compound; space group; case; expt.; method; result
LiBeAs (lithium beryllium arsenide); P4/nmm; -; -; DFT (r2SCAN); magnetization M 0.00 Bohr magnetons per atom
SrCaSi (strontium calcium silicide); Pnma; -; -; the RPA on formation and cohesion (on r²SCAN's orbitals); "E_coh (RPA) 3.02 eV per atom; RPA energy of formation ΔEf -0.50 eV per atom"
BiRu2O7; I212121; -; -; r²SCAN+DMFT at 600 K, paramagnetic; "maximum root-mean-square z component of the instantaneous local moment in DMFT 1.85 Bohr magnetons; DMFT gap in the paramagnetic phase 0.0 eV"
Cu3TaTe4; P-43m; -; -; hybrid DFT (HSE06); calculated VBM–CBM gap 1.79 eV
Al2VO5 (aluminum vanadium oxide); Cmcm; -; -; G0W0@HSE06; "minimum spin-conserving direct band gap (HSE06+G0W0) 2.85 eV; exchange splitting of the conduction band minimum from G0W0 on top of HSE06 0.67 eV; G₀W₀(HSE06) fundamental gap 2.83 eV; valence band edge spin splitting (HSE06+G0W0) 1.83 eV"
Y(CO3)2; I-42d; -; -; DFT (r2SCAN); magnetization M 0.11 Bohr magnetons per atom
Be2Ge2As3P; C2; -; -; AFQMC on cohesion (with the RPA's size correction); "AFQMC cohesive energy 3.702 eV per atom; relative correlation contribution to the cohesive energy 45 %"
Pr2Mn3CoGe4 (praseodymium manganese cobalt germanide); P-4m2; -; -; DFT (r2SCAN); "modulus of elasticity in shear 56 GPa; E 140 GPa"
Th2SbN2; I4/mmm; -; -; DFT (r2SCAN); formation energy -1.75 eV per atom
Mg2SeS(112) surface; P-4m2; -; -; DFT (r2SCAN); specific surface energy 0.59 J m-2
NbTe4 (niobium tetratelluride); P4/mcc; -; -; r²SCAN+DMFT at 600 K with a fixed double counting; magnetic-ion character at the poorer band edge in DMFT, set to 0 if gapless or if a wide band determines the gap 0.00 %
Nd3CoGe2; Pnma; -; -; DFT (r2SCAN); "modulus of elasticity in shear 37 GPa; E 94 GPa"
Fe-Co-Al compound FeCo3Al2; P4/mmm; -; -; DFT (r2SCAN); magnetization M 0.87 Bohr magnetons per atom
Ti5Si2C3; R-3m; -; -; DFT (r2SCAN); "modulus of elasticity in shear 142 GPa; E 339 GPa"
Cs2(N3)Cl; P4/mbm; -; -; hybrid DFT (HSE06); calculated VBM–CBM gap 5.17 eV
Zr4TaN4 (zirconium tantalum nitride); I4/m; -; -; DFT (r2SCAN); formation energy -1.66 eV per atom
La-Ni-Zn compound La3NiZn3; Imm2; -; -; PBEsol+DMFT at 600 K with a fixed double counting, paramagnetic; "DMFT gap in the paramagnetic phase 0.0 eV; DMFT mass renormalization 1.00; γ_DMFT per f.u. 14.4 mJ/(mol K²); maximum root-mean-square z component of the instantaneous local moment in DMFT 0.99 Bohr magnetons; maximum persistent local magnetic moment along one axis in the paramagnetic state (DMFT) 0.00 Bohr magnetons"
TiGeTe; Immm; -; -; r²SCAN+rVV10; formation energy -0.50 eV per atom
MgInAlTe4 (magnesium indium aluminum telluride); I-4; -; -; r²SCAN+rVV10; "crystal density 4.80 g/cm3; decomposition energy (negative if stable) 9 meV/atom; cohesive energy per atom 3.24 eV per atom"
cubic elpasolite cesium lanthanum lithium bromide; -; -; Cs2LiLaBr6 (elpasolite, Fm-3m): density = 4.1 g/cm³ (approximate value, Ce-doped); r²SCAN+rVV10; "crystal density 4.22 g/cm3; decomposition energy (negative if stable) 14 meV/atom; cohesive energy per atom 3.74 eV per atom"
Zr2N2Se; P63/mmc; -; -; diffusion Monte Carlo on cohesion (with LDA's fixed nodes); diffusion Monte Carlo cohesive energy 6.70 eV per atom
Ca-Mn-Ir compound Ca2MnIr3; R-3m; -; -; DFT (r2SCAN); magnetization M 0.00 Bohr magnetons per atom
ZrNbGa; I4/mmm; -; -; DFT (r2SCAN); "modulus of elasticity in shear 48 GPa; E 130 GPa"
Cs3Sb2I9 (caesium antimony iodide); P63/mmc; (0001) surface; Cs3Sb2I9 (P-3m1): ionisation energy = 5.6 eV (film, photoelectron spectroscopy); DFT (r2SCAN); valence band maximum below the vacuum level 5.46 eV